Experiment gives VB2 (P6/mmm) a Young's modulus of 510 GPa. Within vdW-DF3-opt2, AlB2-type VB2 (space group P6/mmm) is found to have an aggregate shear modulus of 246 GPa, an aggregate Young's modulus of 576 GPa, an isotropic Poisson's ratio of 0.170, a c11 of 692 GPa, a c12 of 123 GPa and a c13 of 131 GPa.
Experimentally, Ca3Cr2Si3O12 (Ia-3d) has a shear modulus of 92 GPa (uvarovite, garnet, single crystal, 298 K), a C11 of 304 GPa (uvarovite, garnet, single crystal, 298 K) and a C12 of 91 GPa (uvarovite, garnet, single crystal, 298 K). Within MS2, uvarovite (Ca3Cr2Si3O12) is found to have an aggregate shear modulus of 93.6 GPa, an aggregate Young's modulus of 235 GPa, an isotropic Poisson's ratio of 0.254, a c11 of 305 GPa, a c12 of 86.1 GPa and a c13 of 86.1 GPa.
cubic ScF3 was studied in revTPSS, where its aggregate shear modulus equals 41.8 GPa, its aggregate Young's modulus equals 109 GPa, its isotropic Poisson's ratio equals 0.304, its c11 equals 245 GPa, its c12 equals 16.3 GPa and its c13 equals 16.3 GPa.
When ZrSi2 (Cmcm) is measured, the Young's modulus is 234.8 GPa (orthorhombic) and the Poisson's ratio is 0.22. Within HSE06+D3, ZrSi2 (space group Cmcm) (remark: perhaps far from converged in the k-mesh) is found to have an aggregate shear modulus of 120 GPa, an aggregate Young's modulus of 283 GPa, an isotropic Poisson's ratio of 0.183, a c11 of 282 GPa, a c12 of 89.9 GPa and a c13 of 108 GPa.
As measured, Al (Fm-3m) has a shear modulus of 26 GPa (typical value), a Young's modulus of 70 GPa (thin rod), a Poisson's ratio of 0.33 (>99.5% pure), a C11 of 106.75 GPa (single crystal, 298 K) and a C12 of 62 GPa (fcc, single crystal, 298 K). Within r²SCAN+D3, Al is found to have an aggregate shear modulus of 47.6 GPa, an aggregate Young's modulus of 123 GPa, an isotropic Poisson's ratio of 0.291, a c11 of 153 GPa, a c12 of 70.5 GPa and a c13 of 70.5 GPa.
Experiment gives Cs2AgBiBr6 (Fm-3m) a Young's modulus of 22.6 GPa, a C11 of 40.2 GPa (single crystal, 293 K, Brillouin light scattering) and a C12 of 17.6 GPa (by inelastic x-ray scattering, on a single crystal). Cs2AgBiBr6 double perovskite was studied in MS2, where its aggregate shear modulus equals 9.10 GPa, its aggregate Young's modulus equals 24.3 GPa, its isotropic Poisson's ratio equals 0.334, its c11 equals 40.0 GPa, its c12 equals 16.6 GPa and its c13 equals 16.6 GPa.
Experiment gives NaI (Fm-3m) a shear modulus of 8.5 GPa (cubic, polycrystal, 293 K), a Young's modulus of 21.85 GPa (NaCl structure, polycrystal, 298 K, Voigt-Reuss-Hill average of single-crystal constants, from single-crystal elastic constants), a Poisson's ratio of 0.28 (single crystal, 300 K, isotropic average of handbook single-crystal elastic constants), a C11 of 30.25 GPa (NaCl structure, single crystal, 298 K, adiabatic, ultrasonic) and a C12 of 9 GPa (cubic, single crystal, 298 K). NaCl-type NaI was studied in optB86b-vdW, where its aggregate shear modulus equals 10.0 GPa, its aggregate Young's modulus equals 25.2 GPa, its isotropic Poisson's ratio equals 0.257, its c11 equals 37.6 GPa, its c12 equals 7.1 GPa and its c13 equals 7.1 GPa.
As measured, Bi12SiO20 (I23) has a shear modulus of 33 GPa, a Young's modulus of 84 GPa, a Poisson's ratio of 0.28, a C11 of 129.8 GPa (cubic, single crystal, 298 K) and a C12 of 29.4 GPa (sillenite). Within rVV10, Bi12SiO20 (space group I23) is found to have an aggregate shear modulus of 32.3 GPa, an aggregate Young's modulus of 82.5 GPa, an isotropic Poisson's ratio of 0.277, a c11 of 123 GPa, a c12 of 31.0 GPa and a c13 of 31.0 GPa.
As measured, KMgF3 (Pm-3m) has a shear modulus of 48.75 GPa (cubic perovskite, 293 K, Hill average of single-crystal elastic constants, ultrasonic pulse), a Poisson's ratio of 0.234 (perovskite, single crystal, 298 K, Hill average of single-crystal constants, ultrasonic pulse), a C11 of 138.5 GPa (298 K, ultrasonic pulse superposition) and a C12 of 44.1 GPa (298 K, ultrasonic pulse superposition). Within vdW-DF3-opt2, perovskite KMgF3 is found to have an aggregate shear modulus of 48.3 GPa, an aggregate Young's modulus of 119 GPa, an isotropic Poisson's ratio of 0.230, a c11 of 140 GPa, a c12 of 40.1 GPa and a c13 of 40.1 GPa.
When AlN (P63mc) is measured, the shear modulus is 130 GPa (polycrystal, ultrasonic), the Young's modulus is 350 GPa (hexagonal, ceramic, approximate), the Poisson's ratio is 0.25 (ceramic, 298 K), the C11 is 411 GPa (wurtzite, single crystal, Brillouin scattering), the C12 is 140 GPa (wurtzite, 300 K) and the C13 is 99 GPa (wurtzite, 298 K). wurtzite AlN (space group P63mc) was studied in GGA-PBEsol, where its aggregate shear modulus equals 119 GPa, its aggregate Young's modulus equals 298 GPa, its isotropic Poisson's ratio equals 0.253, its c11 equals 379 GPa, its c12 equals 136 GPa and its c13 equals 107 GPa.
NH4Cl (space group P-43m) was studied in LAK, where its aggregate shear modulus equals 14.8 GPa, its aggregate Young's modulus equals 38.2 GPa, its isotropic Poisson's ratio equals 0.289, its c11 equals 51.1 GPa, its c12 equals 19.7 GPa and its c13 equals 19.7 GPa.
When TiSi2 (Fddd) is measured, the shear modulus is 115 GPa, the Young's modulus is 270 GPa (orthorhombic) and the Poisson's ratio is 0.24. Within vdW-DF3-opt2, C54 TiSi2 (space group Fddd) is found to have an aggregate shear modulus of 114 GPa, an aggregate Young's modulus of 270 GPa, an isotropic Poisson's ratio of 0.188, a c11 of 312 GPa, a c12 of 28.4 GPa and a c13 of 85.1 GPa.